DFT results

## FeCo, film with its surfaces parallel to the (010) planes, roughly 8 Å in thickness, a {110} face of the cubic parent, outermost iron substituted with aluminum
optB86b-vdW results
calculated bandgap: 0.00 eV

## orthorhombic NaO4Cl (Cmcm)
PET-OMat-S (machine-learned potential) results
cell volume per atom: 14.3 Å³/atom
experimental value: volume = 13.58 Å³/atom (diffraction)

## NbHf3N4 (Pm-3m)
DFT (PBEsol) results
calculated bandgap: 0.00 eV

## MgCaGe (F-43m)
r2SCAN meta-GGA results
directionally averaged hole effective mass (harmonic mean): 0.999 mₑ
modulus of rigidity (Hill average): 31.77 GPa
modulus of elasticity (Hill average): 77.16 GPa
elastic stiffness coefficient c11: 103.6 GPa
elastic stiffness coefficient c12: 15.72 GPa